DFT results

Task: estimate the PBEsol result for tetragonal Ag-Pt-Zn compound AgPt2Zn (space group No. 119).
Answer: atomic volume 15.0 Å3/atom

Task: estimate the HSE06+D3(BJ) result for SnPtS2Se2 (space group P-3m1) (-2% biaxial strain in the (0001) plane).
Answer: atomic volume 20.7 Å3/atom

Q: What does PBEsol+D3 give for monoclinic Bi2InTe2Se2Cl (space group No. 8)?
A: The atomic volume is 27.5 Å3/atom.

Q: What does r2SCAN give for ST12 germanium?
A: The atomic volume is 20.9 Å3/atom.
Measurements on Ge (P43212) find a volume of 20.45 Å³/atom (diffraction).

Q: What does PBEsol give for tetragonal K-Na-Cd-Bi compound KNaCd2Bi2 (space group No. 99)?
A: The atomic volume is 30.9 Å3/atom.

Q: What does PBEsol give for FeSe (space group P63/mmc)?
A: The atomic volume is 14.5 Å3/atom.
Experimentally, it has a volume of 17.02 Å³/atom (diffraction).

Q: What does PBEsol give for CaCu2Al (space group P63/mmc)?
A: The atomic volume is 18.8 Å3/atom.

Q: What does PET-OMAD-S (machine-learned potential) give for rhombohedral TiNbCN (space group No. 166)?
A: The atomic volume is 10.2 Å3/atom.

Task: estimate the PBEsol result for trigonal Ni-Ag-In compound NiAgIn2 (space group No. 164).
Answer: atomic volume 19.5 Å3/atom

Q: What does MS1 give for TiTaNbIr (space group F-43m) (-1.5% biaxial strain in the (001) plane)?
A: The atomic volume is 15.7 Å3/atom.

Q: What does r2SCAN give for monoclinic Sc-Co-Cd-In compound Sc3Co6CdIn2 (space group No. 12)?
A: The atomic volume is 14.6 Å3/atom.

Q: What does PBEsol give for tetragonal TlInCd2F4Cl2 (space group No. 107)?
A: The atomic volume is 21.0 Å3/atom.